DFT results

## Sr3Cr2O8 [R-3m]
RPBE results
heat of formation: -2.4 eV per atom

## calcite-type FeBO3
vdW-DF2 results
spin moment at the Fe site: 3.71 Bohr magnetons
experiment: ordered moment = 4.7 μB (for Fe, 77 K)

## CsCl-type YIr
PET-OMat (a learned potential that was trained on PBE), at its own relaxed structure and not DFT's results
heat of formation: -0.8 eV per atom
experiment: formation enthalpy = -132 kJ/mol (powder, direct synthesis calorimetry at 1473 K)

## sigma-phase Ta2Al
MS2 results
cell volume per atom: 17 Å3/atom